When CrWN2 (P-6m2, hexagonal) is calculated with rSCAN (remark: doubtful), the largest spin moment on one atom is 1.690 μB.
When Ni2SO6 (P42/mnm) is calculated with PBE+U, the largest spin moment on one atom is 1.700 μB.
We ran r2SCAN meta-GGA on RbNa2Fe2F7 (I4/mmm) and found that its largest spin moment on one atom is 3.660 μB.
When MnTe (P63/mmc, hexagonal) is calculated with GGA-PBEsol, the largest spin moment on one atom is 3.573 μB. In the lab, it shows an ordered moment of 4.62 μB (for Mn, at 2 K, by neutron diffraction, on a single crystal).
We ran HSE06 hybrid DFT on Cr2SSe (P3m1, trigonal) (using the Mn2SSe cell parameters) and found that its largest spin moment on one atom is 3.838 μB.
We ran DFT-LDA on EuNbO3 (Pm-3m, cubic) and found that its largest spin moment on one atom is 6.739 μB.
When NiPt2 (Fm-3m, cubic) is calculated with HSE06 hybrid DFT, the largest spin moment on one atom is 1.421 μB.
When Mo4Fe2C (Fd-3m) is calculated with GGA-PBE, the largest spin moment on one atom is 1.670 μB.
When Ni21B6Sn2 (Fm-3m) is calculated with GGA-PBE, the largest spin moment on one atom is 0.170 μB.
We ran r2SCAN meta-GGA on rhombohedral BiFeO3 (R3c) (remark: not the ground state) and found that its largest spin moment on one atom is 3.927 μB. When BiFeO3 (R3c) is measured, the ordered moment is 3.75 μB (R3c, for Fe).
We ran GGA-PBE on Hf9MoMn3P (P63/mmc, hexagonal) and found that its largest spin moment on one atom is 1.110 μB.
We ran GGA-PBE on GdSeS (P4/nmm, tetragonal) (applied [100]–[001] shear of +1.12%) and found that its largest spin moment on one atom is 6.729 μB, its energy relative to the unstrained cell is 0.308 meV/atom and its shear stress is 0.404 GPa.
We ran RPBE on CsTiCl3 (P63/mmc, hexagonal) (remark: doubtful) and found that its largest spin moment on one atom is 0.819 μB.
When Cs2KNiF5 (P4/mbm, tetragonal) is calculated with r2SCAN meta-GGA, the largest spin moment on one atom is 1.720 μB.
When EuPb3 (Pm-3m) is calculated with GGA-PBEsol (remark: not the ground state), the largest spin moment on one atom is 6.545 μB.
When rutile NiF2 (P42/mnm, tetragonal) is calculated with revPBE, the largest spin moment on one atom is 1.650 μB. As measured, NiF2 (P42/mnm) has an ordered moment of 2 μB (tetragonal, for Ni, 23 K).
We ran r2SCAN meta-GGA on FeSb2 (Pnnm, orthorhombic) and found that its largest spin moment on one atom is 1.460 μB.
When FePb2TaO6 (C2/m, monoclinic) is calculated with DFT-LDA, the largest spin moment on one atom is 3.940 μB. As measured, FePb2TaO6 (alloy, R3m) has an ordered moment of 3.08 μB (for Fe, 10 K, neutron powder diffraction).
We ran rev-vdW-DF2+U on MnZnTe2 (Cm) (+1.5% biaxial strain in the (010) plane, other dimensions held) and found that its largest spin moment on one atom is 4.543 μB.
We ran r2SCAN meta-GGA on VTiNbO6 (Cm, monoclinic) and found that its largest spin moment on one atom is 1.731 μB.
We ran PBE+U on Mn2FeNbO6 (R3, rhombohedral) and found that its largest spin moment on one atom is 4.590 μB.
When CaB2CrO6 (R-3, rhombohedral) is calculated with PBE+U, the largest spin moment on one atom is 2.170 μB.
When CrI2 (P21, monoclinic) is calculated with DFT-LDA, the largest spin moment on one atom is 3.604 μB. Experimentally, CrI2 (Cmc21) has an ordered moment of 2.95 μB (for Cr, 8 K, time-of-flight neutron powder diffraction).
We ran SCAN on MnTaNbO6 (P42nm) and found that its largest spin moment on one atom is 4.415 μB.
We ran GGA-PBEsol on Sr2HfMnO6 (P4/mmm) (remark: not the ground state) and found that its largest spin moment on one atom is 2.693 μB.
We ran GGA-PBE on Mn2RhC2 (Cmcm, orthorhombic) and found that its largest spin moment on one atom is 3.330 μB.
We ran GGA-PBEsol on LaSc2RuO6 (R3, rhombohedral) (applied [0001]–[1-100] shear of +4.5%) and found that its largest spin moment on one atom is 0.584 μB, its energy relative to the unstrained cell is 3.433 meV/atom and its shear stress is 2.047 GPa.
We ran PBE+U on EuRuSi (Pnma, orthorhombic) and found that its largest spin moment on one atom is 6.710 μB.
When Bi2ScFeO6 (R3, rhombohedral) (+1% isotropic strain within the (11-20) plane) is calculated with GGA-PBEsol, the largest spin moment on one atom is 3.939 μB, the energy relative to the unstrained cell is 1.037 meV/atom and the mean in-plane stress, positive in tension is 1.527 GPa.
When MnPSe3 (C2/m, monoclinic) (using the MnPS3 cell parameters) is calculated with r2SCAN meta-GGA, the largest spin moment on one atom is 4.245 μB. Measurements on MnPSe3 (R-3) find an ordered moment of 4.67 μB (for Mn, give or take 0.15, at 15 K, by neutron total scattering, on a powder).
When ReO3-type FeF3 (Pm-3m, cubic) (-0.8% isotropic strain within the (001) plane) is calculated with PBE+U, the largest spin moment on one atom is 4.491 μB, the energy relative to the unstrained cell is 2.181 meV/atom and the mean in-plane stress, positive in tension is -2.230 GPa. As measured, unstrained FeF3 (Fd-3m) has an ordered moment of 3.32 μB (for Fe, by neutron scattering).
When Ag2MnFeF7 (Imma) is calculated with r2SCAN meta-GGA, the largest spin moment on one atom is 4.530 μB.